First-principles data

Compound; Space group; System; Method; Volume [Å³ per atom]; measured
tetragonal YTaAs; I4/mmm; -; DFT-PBEsol; 20; -
tetragonal AgHg2GaS4; I-42m; (001) plane strained biaxially by -1%; hybrid DFT (HSE06); 24; -
cubic TaNiSi; F-43m; -; r2SCAN+rVV10; 15; -
C15 NbCo2; Fd-3m; +3% biaxial strain in the (001) plane; DFT-PBEsol; 13; unstrained NbCo2 (Fd-3m): volume = 12.95 Å³/atom (diffraction)
orthorhombic SnCSi; Imm2; (001) plane strained biaxially by -1.2%; r2SCAN+SOC; 17; -
rhombohedral In4PAsSb2; R3m; P = 1 GPa; r2SCAN+rVV10+SOC; 30; -
Zn2Hg2SeTe3; P3m1; -2.4% biaxial strain in the (10-10) plane; PET-MAD-S 1.6 (machine-learned potential); 30; -
orthorhombic Ti5Ga; Cmmm; uniaxial strain ∥ [001]: +2%; DFT (r2SCAN); 17; -
GaAl2B2N5; Imm2; -; DFT-PBEsol; 9; -
tetragonal ZrNbV2Ge2; P4mm; -; HSEsol; 16; -
tetragonal germanium carbide; P42/mnm; -; DFT (r2SCAN); 13; -
orthorhombic LiCa2Mg3Au6; Cmmm; -; DFT (r2SCAN); 19; -
CoPd8; I4/mmm; -; HISS; 15; -
trigonal Mg2Hg3Zn3Se8; P3m1; -; DFT-PBEsol; 26; -
tetragonal NaIn2SbTe2; I-4m2; -; DFT-PBEsol; 37; -
trigonal Ta2Nb2CN; P3m1; (0001) plane strained biaxially by -1%; DFT (r2SCAN); 14; -